Computed values

formula; space group; case; theory; volume [Å³/atom]; experiment
FePTe; P21/c; -; N12; 16; -
MgY2InO; P4/mmm; -; DFT (r2SCAN); 22; -
MgGeN2; R-3m; -; revTPSS; 14; -
TiW2; Cmmm, no. 65; -; DFT (PBEsol); 16; -
GaZnScCa; F-43m, no. 216; -; DFT (LDA); 20; -
GaLaSiN; P4/nmm, no. 129; -; DFT (PBEsol); 17; -
In2La3; Immm, no. 71; -; PET-OMat-S (machine-learned potential); 33; -
CsLiMgO2; C2/m; -; DFT (PBEsol); 15; -
Pd4HfLu3; Cm, no. 8; -; MACE-MPA-0 (machine-learned potential); 21; -
TlBa2SbO6; I4/m, no. 87; under 12 GPa; mBEEF; 14; -
NbW3VC5; P3m1; -; PET-OMat-S (machine-learned potential); 11; -
HgTlInSnBr4; Cm; -; DFT (PBEsol); 31; -
GaAl2In3P6; C2/m, no. 12; -; MS-B86bl; 19; -
1T-PtS2; -; -; HSE06+D3; 18; volume 18.26 Å³/atom (diffraction)
Li2PdIn; F-43m; -; DFT (PBEsol); 16; -
Fr2RhF5; P4/mmm; -1% biaxial strain in the (001) plane; DFT (PBEsol); 22; -
AuAgCs2Te2; P-6m2, no. 187; uniaxial strain ε = +1% along [0001]; PET-OMat-S+D3(BJ) (machine-learned potential); 37; -
Ge5Si2C; Cmm2, no. 35; under 16 GPa; DFT (r2SCAN); 17; -
Mg2HgS3; Cc; -; DFT (PBEsol); 23; -
Nb3B4; Immm, no. 71; -2.4% (100) biaxial strain; mBEEF; 10; unstrained Nb3B4 (Immm): volume 10.97 Å³/atom (diffraction)
ZnSnSb2; I-42d; -; PET-OMAD-S (machine-learned potential); 31; -
MgHg3S4; P-4m2; -; DFT (r2SCAN); 25; -
PbSrBr4; C2/m, no. 12; -; r²SCAN+rVV10; 36; -
Nb4B2SnTe; P-6m2, no. 187; uniaxial strain ε = -1.2% along [11-20]; MACE-MPA-0 (machine-learned potential); 16; -